Calculated properties

Within r²SCAN+U, monoclinic molybdenum pentoxide [C2/c] is found to have a formation enthalpy of -1.92 eV per atom.
Within r2SCAN, rhombohedral Ca2BN2Cl [R-3m] is found to have a formation enthalpy of -1.75 eV per atom.
tetragonal thorium nitride fluoride [P4/nmm] was studied in HSE06, where its formation enthalpy equals -2.99 eV per atom.
Sr(OH)2·H2O [Pmc21] was studied in DD-r²SCANH with spin-orbit coupling, where its computed energy band gap equals 8.42 eV.
NaMn2O4 [C2/m] was studied in r²SCAN+U, where its density equals 4.63 g/cm³.
Within r2SCAN, the (111) face of cubic La3Al [Pm-3m] is found to have a surface energy σ of 0.79 J/m2.
monoclinic AgCoF5 [C2/c] was studied in r2SCAN, where its maximum altermagnetic splitting ΔE_max equals 0.10 eV, its avg. altermagnetic splitting ΔE_avg equals 0.013 eV and its E(lowest non-altermagnetic order) − E(lowest altermagnetic order) equals 8.0 meV per magnetic atom.
Cs3OI [P63/mmc] was studied in PBE, where its density equals 4.10 g/cm³, its energy relative to the most stable decomposition products equals -44 meV/atom and its cohesive energy per atom equals 2.59 eV per atom.
NiMn2F6 [P42/mnm] was studied in r2SCAN, where its formation enthalpy equals -2.68 eV per atom.
Within r²SCAN+rVV10, tetragonal SrBi2O4 [I4/mmm] is found to have a modulus of rigidity (G) of 27 GPa and a modulus of elasticity of 70 GPa.
Within r2SCAN, monoclinic KGd(CO3)2 [C2/c] is found to have a density of 3.93 g/cm³ and a cohesive energy per atom of 6.01 eV per atom.
Within r²SCAN+rVV10, Tl2HfF6 [C2/c] is found to have a formation enthalpy of -3.20 eV per atom.
HSI [P21] was studied in r²SCAN+D4, where its formation enthalpy equals 0.01 eV per atom.
AgBiTe2 [R-3m] was studied in r2SCAN, where its net magnetization equals 0.00 Bohr magnetons per atom.
Measurements on Ni2ZrGa (Fm-3m) find a volume of 14.21 Å³/atom (diffraction). Within r2SCAN, Ni2ZrGa [R-3m] is found to have a volume of 14.0 Å³/atom.
Within r²SCAN+U, monoclinic BiNiReO6 [Cc] is found to have a formation enthalpy of -1.59 eV per atom.
Within r2SCAN, monoclinic Te4O11F2 [C2] is found to have a formation enthalpy of -1.07 eV per atom.
Within PBE, cubic MgHfRh2 [Fm-3m] is found to have a volume of 16.2 Å³/atom.
Within r²SCAN+rVV10, tetragonal Gd3O4Br [P4/mmm] (remark: the magnetic order is undecided) is found to have a largest atomic magnetic moment of 6.89 Bohr magnetons, a μ_0M_s of 0.59 T and an energy by which FM order is favored over the best competing order of -4.4 meV per magnetic atom.
monoclinic Sr2SeIBr [P2_1/m] was studied in PBE, where its computed energy band gap equals 3.31 eV.
rhombohedral Ca2AuO2Cl [R-3m] was studied in r²SCAN+rVV10, where its net magnetization equals 0.00 Bohr magnetons per atom.
Within r2SCAN, trigonal Hf3Pb2C2 [P-3m1] (spin polarisation off) is found to have a density of 12.23 g/cm³, a cohesive energy per atom of 6.39 eV per atom and a DOS(EF) of 0.61 per eV per atom.
orthorhombic Ba2Al3Si [Pmm2] was studied in r2SCAN, where its volume equals 29.8 Å³/atom.
Within r²SCAN+rVV10, tetragonal FeZnGe [P4/nmm] is found to have a volume of 14.3 Å³/atom.